Computed values

vanadium digermanide (P6<sub>2</sub>22, no. 180), (0001) facet / DFT (r2SCAN) / electron work function 4.31 eV
Ni<sub>2</sub>S<sub>2</sub>Tl (I4/mmm, no. 139) / DFT-PBEsol / volume per atom 17.3 Å3/atom [measured: volume = 18.36 Å³/atom (diffraction)]
cubic triniobium tin / DFT (r2SCAN) / theoretical bandgap energy 0.00 eV [measured: band gap = 0 eV (A15, a metal, no gap)]
BaCl<sub>5</sub>Gd (C2/c, no. 15) / hybrid DFT (HSE06) / theoretical direct gap E<sub>g</sub>^dir 5.23 eV
Bi2O2Te (I4/mmm) / DFT (r2SCAN) / magnetic moment 0.00 μB/atom
TaW<sub>3</sub> (Immm, no. 71), (112) facet / DFT (r2SCAN) / electron work function 4.77 eV
Bi<sub>3</sub>CuZr<sub>5</sub> (P6<sub>3</sub>/mcm, no. 193), (10-10) facet / DFT (r2SCAN) / surface energy σ 1.03 J/m²
BeTa<sub>2</sub> (I4/mcm, no. 140), (332) facet / DFT (r2SCAN) / electron work function 4.37 eV
Ni<sub>2</sub>Si<sub>2</sub>Y (I4/mmm, no. 139) / DFT (r2SCAN) / crystal density 5.89 g/cc / energy relative to the most stable decomposition products -60 meV atom⁻¹ / cohesion energy 5.43 eV per atom / Fermi-level density of states 0.60 per eV per atom
cubic antiperovskite BiNSr<sub>3</sub> / DFT (r2SCAN) / magnetic moment 0.00 μB/atom
Dy<sub>4</sub>HgS<sub>2</sub> (Cmcm, no. 63) / DFT (r2SCAN) (remark: 4f moments left out) / magnetic moment 0.00 μB/atom
CaIn<sub>6</sub>Ni<sub>4</sub> (I-42m, no. 121), (211) facet, non-spin-polarized / DFT (r2SCAN) / surface energy σ 1.15 J/m²
BiSbTe3 (R3m) / rev-vdW-DF2 / crystal density 7.01 g/cc / energy relative to the most stable decomposition products 1 meV atom⁻¹
CoLa<sub>3</sub>Si<sub>2</sub> (Pnma, no. 62), (100) facet / DFT (r2SCAN) / surface energy σ 0.90 J/m²
manganese phosphorus triselenide (R-3, no. 148) / r2SCAN+rVV10 / volume per atom 23.4 Å3/atom
Ca4YSe5 (I4/mmm) / DFT (r2SCAN) / volume per atom 25.4 Å3/atom